First-principles data

With DFT-PBEsol, we obtain for Sc2InN (R-3m, No. 166) a theoretical band-gap energy of 0.00 eV.
Calculations on AgCuAu3Sn3 (P3m1, No. 156) ((10-10)-plane biaxial strain: -1.5%) with DFT-PBEsol yield a theoretical band-gap energy of 0.00 eV.
With DFT-HSE06, we obtain for Sn3VSe3Te5 (P3m1) (on the lattice of Mo3VSe3Te5) a theoretical band-gap energy of 0.00 eV.
With PBEsol+SOC, we obtain for V3SnO8 (P2) (+2.25% biaxial strain in the (100) plane) a theoretical band-gap energy of 0.00 eV.
Calculations on LuSeH (P-6m2) with HSEsol yield a theoretical band-gap energy of 2.04 eV.
With DFT-HSE06, we obtain for HgZn3S4 (P3m1) a theoretical band-gap energy of 1.88 eV.
As measured, InSb (zinc blende, F-43m) has a band gap of 0.24 eV. With HSE12s, we obtain for InSb (C2/m) a theoretical band-gap energy of 0.00 eV.
Measurements on unstrained CuGaTe2 (chalcopyrite, I-42d) find a band gap of 1.23 eV. Calculations on chalcopyrite CuGaTe2 (I-42d) (+3% uniaxial strain along [100]) with PBE0 yield a theoretical band-gap energy of 1.84 eV.
With r2SCAN+rVV10, we obtain for GeSn4S7Se3 (P3m1, No. 156) a theoretical band-gap energy of 0.32 eV.
With HLE17, we obtain for W2Re3S6Se4 (Cm) (at 2 GPa) a theoretical band-gap energy of 0.00 eV.
In experiments on unstrained AsSe (amorphous), the optical gap is 2.0 eV (approximate). With HSE06+D3(BJ), we obtain for AsSe (P21/c) (+1% uniaxial strain along [010]) a theoretical band-gap energy of 1.83 eV.
With DD-r2SCANH, we obtain for C7H6N4S (P-1, No. 2) a theoretical band-gap energy of 4.25 eV.
With DFT-HSE06, we obtain for AgCuSe (P63/mmc, No. 194) (lattice parameters set to NaCuSe values) a theoretical band-gap energy of 0.00 eV.
Calculations on BeCuGaSe3 (Cc, No. 9) ((001)-plane biaxial strain: -1%) with DFT-HSE06 yield a theoretical band-gap energy of 2.26 eV.
Calculations on Cr2Co (Fd-3m, No. 227) (lattice parameters set to Cr2Ru values) with WC yield a theoretical band-gap energy of 0.00 eV.
With DFT-r2SCAN, we obtain for Sc2OS2 (P4/nmm, No. 129) ((001) plane strained biaxially by +3.6%, remaining dimensions unchanged) a theoretical band-gap energy of 0.39 eV.